Computed values

We ran HSE06 on PuNi2Si2 (I4/mmm) and found that its density of states within about 0.4 eV of the Fermi level is 0.778 states/eV per atom and its largest spin moment on one atom is 4.618 μB.
We ran PET-OMAD-S+D3(BJ) (machine-learned potential) on C16H4Br4N4 (P-1) (remark: doubtful: it relaxed to a cell whose proportions differ from the given one's by over 8%) and found that its shear modulus (Hill average) is 6.10 GPa, its Young's modulus (Hill average) is 16.20 GPa and its Poisson's ratio (Hill average) is 0.328.
Experiment gives Ag2CdSiS4 (Pmn21) a band gap of 2.56 eV (powder, diffuse reflectance). We ran MN15-L on Ag2CdSiS4 (I-42m) and found that its calculated smallest direct gap is 1.837 eV.
We ran EAM (force field) on tetragonal Co5 Ni2 Pt1 (I4/mmm, tetragonal) and found that its bulk modulus is 183 GPa.
We ran MACE-MPA-0+D3(BJ) (machine-learned potential) on monoclinic Au1 Bi1 O2 (P2₁/m, monoclinic) and found that its formation energy is -0.88 eV/atom.
We ran CAM-B3LYP on monoclinic Hf1 Mo4 O16 Zr1 (Pm, monoclinic) (+1.6% biaxial strain in the (001) plane) and found that its calculated smallest direct gap is 8.158 eV.
We ran r²SCAN on tetragonal Ca1 Na2 Se4 Si1 (I4̄2m, tetragonal) and found that its volume is 26.3 Å³/atom.
When Kr (solid, Fm-3m) at ambient pressure is measured, the electron mass is 0.5 m_e (from Wannier series of methyl iodide impurity, impurity absorption spectra). We ran LDA on Kr (P63/mmc) (at 2 GPa) and found that its mean electron effective mass is 0.35 m_e.